Computed values

NiAs-type PtPb / r²SCAN / ΔH_f: -0.30 eV per atom; vs lab value: formation enthalpy -69.39 kJ/mol (high-temperature direct synthesis calorimetry)
monoclinic LiBiS2 (space group C2/m, monoclinic) / r2SCAN+rVV10 / ΔH_f: -0.86 eV per atom
orthorhombic germanium disulfide (space group Pnma, orthorhombic) / r²SCAN / ΔH_f: -0.36 eV per atom; vs lab value: GeS2 (P21/c): formation enthalpy -125 kJ/mol (at 298 K, by fluorine bomb calorimetry)
tetragonal RbCa2Sb3O10 (space group P4/mmm, tetragonal) / HSE06 / ΔH_f: -1.82 eV per atom
monoclinic SbB3O6 (space group C2, monoclinic) / r²SCAN / ΔH_f: -2.29 eV per atom
tetragonal Sc2Rh5GeB2 (space group P4/mbm, tetragonal) / r²SCAN / ΔH_f: -0.92 eV per atom
Zr2Ag2Al (space group I4/mmm) / r²SCAN / ΔH_f: -0.24 eV per atom
LiMg2TcN4 (space group Cmc21) / r²SCAN / ΔH_f: -0.69 eV per atom
CaTl2Bi2Se2 (space group R-3m) / r2SCAN+rVV10 / ΔH_f: -0.81 eV per atom
BaPbF6 (space group P1) / r2SCAN+rVV10 / ΔH_f: -2.98 eV per atom
NaCu2S2 (space group Pnnm) / rev-vdW-DF2 / ΔH_f: -0.52 eV per atom
orthorhombic RbTi2O2F5 (space group Pmm2, orthorhombic) / r²SCAN / ΔH_f: -3.44 eV per atom